{"compound": "Sc2GeSb2Te7", "space_group": "P-3m1", "method": "vdW-DF-C09", "formation energy per atom [eV per atom]": -0.57}
{"compound": "Ta3CrFe3Ni9", "space_group": "P-6m2", "method": "PBE", "formation energy per atom [eV per atom]": -0.18}
{"compound": "spinel zinc iron oxide", "system": "in the ferromagnetic phase", "method": "r2SCAN", "remark": "doubtful: it includes the strain energy of another functional's geometry", "formation energy per atom [eV per atom]": -1.64, "experimental value": "ZnFe2O4 (Fd-3m): formation enthalpy = -1188 kJ/mol, or -1.759 eV/atom (298.15 K, assessed experimental thermochemistry)"}
{"compound": "TiNb3Co8", "space_group": "P-4m2", "method": "PBE+rVV10L", "remark": "doubtful: it includes the strain energy of another functional's geometry", "formation energy per atom [eV per atom]": -0.20}
{"compound": "CdSiCS", "space_group": "P3m1", "method": "MACE-MPA-0 (machine-learned potential)", "formation energy per atom [eV per atom]": 0.43}
{"compound": "ScTiIr4", "space_group": "F-43m", "method": "PET-MAD-S 1.6 (machine-learned potential)", "formation energy per atom [eV per atom]": -0.64}
{"compound": "MoNbTe4", "space_group": "P-6m2", "method": "r2SCAN+rVV10", "remark": "doubtful: it includes the strain energy of another functional's geometry", "formation energy per atom [eV per atom]": -0.40}
{"compound": "titanium orthosilicate", "space_group": "P2", "method": "revPBE", "remark": "doubtful: it includes the strain energy of another functional's geometry", "formation energy per atom [eV per atom]": -2.71}
{"compound": "MgSn5As4", "space_group": "P-42m", "method": "PBE", "formation energy per atom [eV per atom]": 0.08}
{"compound": "WReS4", "space_group": "P-6m2", "method": "PBE", "remark": "doubtful: it includes the strain energy of another functional's geometry", "formation energy per atom [eV per atom]": -0.60}
{"compound": "AgInTe2", "space_group": "P-4m2", "method": "AM05", "remark": "doubtful: it includes the strain energy of another functional's geometry", "formation energy per atom [eV per atom]": -0.23, "experimental value": "AgInTe2 (I-42d): formation enthalpy = -123 kJ/mol"}
{"compound": "Sn7SiC8", "space_group": "P3m1", "method": "optB88-vdW", "formation energy per atom [eV per atom]": 1.10}
{"compound": "Pb2HfZrO6", "space_group": "P4/mmm", "method": "PBE", "remark": "doubtful: it includes the strain energy of another functional's geometry", "formation energy per atom [eV per atom]": -2.44}
{"compound": "CuNiTe2", "space_group": "R-3m", "method": "PET-OMat-S (machine-learned potential)", "formation energy per atom [eV per atom]": -0.04}
{"compound": "antiperovskite lithium oxide chloride", "method": "PBEsol", "formation energy per atom [eV per atom]": -1.87}
{"compound": "Ba3ZrTi2O9", "space_group": "P-3m1", "method": "r2SCAN", "formation energy per atom [eV per atom]": -3.47}
{"compound": "scandium chromite", "space_group": "R3c", "method": "PBE", "formation energy per atom [eV per atom]": -2.72}
{"compound": "SrPd2As2", "space_group": "I4/mmm", "method": "PBE", "remark": "doubtful: it includes the strain energy of another functional's geometry", "formation energy per atom [eV per atom]": -0.76}
{"compound": "PbMgS2", "space_group": "I4/mcm", "method": "PET-OMAD-S (machine-learned potential)", "formation energy per atom [eV per atom]": -0.86}
{"compound": "RuMnO4", "space_group": "Cmmm", "method": "r2SCAN", "remark": "doubtful: it includes the strain energy of another functional's geometry", "formation energy per atom [eV per atom]": -1.54}
{"compound": "V9Ga8Al4", "space_group": "C2/m", "method": "PBE", "formation energy per atom [eV per atom]": -0.17}
{"compound": "Mg2PI", "space_group": "R3m", "method": "RPBE", "remark": "doubtful: it includes the strain energy of another functional's geometry", "formation energy per atom [eV per atom]": -0.62}
{"compound": "NiCdSn8", "space_group": "C222", "method": "PET-OMat-S (machine-learned potential)", "formation energy per atom [eV per atom]": -0.01}
{"compound": "In3BN4", "space_group": "P3m1", "method": "LDA", "formation energy per atom [eV per atom]": -0.06}
{"compound": "Sn2Ge4Se3Te3", "space_group": "Cm", "method": "LAK", "remark": "doubtful: it includes the strain energy of another functional's geometry", "formation energy per atom [eV per atom]": -0.01}
{"compound": "Ta2NbW3", "space_group": "Cmmm", "method": "PET-OMAD-S (machine-learned potential)", "formation energy per atom [eV per atom]": -0.04}
{"compound": "2H-carborundum", "space_group": "P6_3mc", "method": "SCAN", "remark": "doubtful: it includes the strain energy of another functional's geometry", "formation energy per atom [eV per atom]": -0.33, "experimental value": "SiC (β, cubic, F-43m): formation enthalpy = -65 kJ/mol (298 K)"}
{"compound": "Pb3SnTi2O9", "space_group": "P4/mmm", "method": "MACE-MPA-0 (machine-learned potential)", "formation energy per atom [eV per atom]": -2.12}
{"compound": "ordered Cs0.5Rb0.5SnCl3", "space_group": "P4/mmm", "method": "PBEsol", "formation energy per atom [eV per atom]": -1.46}
{"compound": "PtCdS2", "space_group": "P4/mmm", "method": "PBE", "formation energy per atom [eV per atom]": -0.16}
{"compound": "LiAlO2", "space_group": "P63/mmc", "method": "PBE", "formation energy per atom [eV per atom]": -2.50, "experimental value": "LiAlO2 (phase not stated): formation enthalpy = -1188.7 kJ/mol (298 K)"}
{"compound": "HfNbSi4", "space_group": "F222", "method": "RPBE", "formation energy per atom [eV per atom]": -0.49}